Computed values

DFT-HSE06 gives SrTiN2 (space group P4/nmm) a computed band gap of 1.96 eV. In the lab, SrTiN2 (P4/nmm) shows a band gap of 1.63 eV (polycrystal, optical absorption edge).

DFT-r2SCAN gives SmMn2Si2 (space group I4/mmm) (remark: 4f levels left out) a computed band gap of 0.00 eV.

r²SCAN0 predicts that K2NiF4-type Ba₂ZrO₄ has a computed band gap of 5.78 eV.

DFT-r2SCAN predicts that Li₂₄CoNb₇O₃₂ (space group Cm, No. 8) has a computed band gap of 0.66 eV.

r²SCAN+rVV10 predicts that Sr₂CaF₆ (space group P3̄m1, No. 164) has a computed band gap of 7.46 eV.

DFT-PBEsol predicts that Hf₂CuSi₄ (space group Cmcm, No. 63) has a computed band gap of 0.00 eV.

DD-RSH-CAM with spin-orbit coupling predicts that CdAlAsSe (space group R3m) has a computed band gap of 2.22 eV.

r²SCAN+rVV10 gives Na₂InBi₂ (space group C2/m, No. 12) a computed band gap of 0.00 eV.

DFT-HSE06 predicts that Ba₈Bi₁₅PO₄₈ (space group P312, No. 149) has a computed band gap of 2.31 eV.

DFT-HSE06 predicts that Ba3ZnTa2O9 (space group P-3m1) has a computed band gap of 4.99 eV.

DFT-HSE06 predicts that Pr₃NSe₃ (space group Pnma, No. 62) (remark: 4f levels left out) has a computed band gap of 1.68 eV.

HSEsol gives Mg₄Cd₈Zn₄OTe₁₅ (space group P1, No. 1) a computed band gap of 1.34 eV.

r²SCANh gives SrMg₇Al₁₆Ge₈N₃₂ (space group I4̄2m, No. 121) a computed band gap of 4.25 eV.

r²SCAN0 gives Mg₁₅PdSi₈O₃₂ (space group R3̄m, No. 166) a computed band gap of 4.87 eV.

GW (G0W0@r²SCAN) gives wurtzite GaN (space group P63mc) (start: r²SCAN) a computed band gap of 3.50 eV. In experiments on GaN (P63mc), the band gap is 3.39 eV (2H, direct).

DFT-HSE06 gives Bi₂GeO₅ (space group Cmc2₁, No. 36) a computed band gap of 3.75 eV. As measured, Bi2GeO5 (orthorhombic, Cmc21) has an optical gap of 3.35 eV (powder, nanostructure, from absorption edge near 370 nm, nanosheet microflowers, UV-vis diffuse reflectance).

DFT-r2SCAN gives Ti₃Ge₂ (space group P4/mbm, No. 127) a computed band gap of 0.00 eV.

DFT-r2SCAN gives KLiTiO3 (space group Cmcm) a computed band gap of 3.92 eV.

DFT-HSE06 predicts that LiZnPS₄ (space group I4̄, No. 82) has a computed band gap of 3.86 eV. In the lab, LiZnPS4 (I-4) shows a band gap of 3.38 eV (powder, optical gap).

DD-RSH-CAM with spin-orbit coupling predicts that NiAs-type BaO (space group P63/mmc) has a computed band gap of 4.93 eV. As measured, BaO (Fm-3m) has a band gap of 4.2 eV (single crystal).

DD-RSH-CAM with spin-orbit coupling predicts that Ge₂SiO₆ (space group Ibam, No. 72) has a computed band gap of 9.03 eV.

DFT-r2SCAN gives half-Heusler ZrNiSn a computed band gap of 0.62 eV. Measurements on ZrNiSn (F-43m) find a band gap of 0.5 eV (half-Heusler, single crystal, angle-resolved photoemission spectroscopy).

r²SCAN+rVV10 predicts that D03 Ta₃W has a computed band gap of 0.00 eV.

DFT-r2SCAN predicts that WNiP (space group P6̄2m, No. 189) has a computed band gap of 0.00 eV.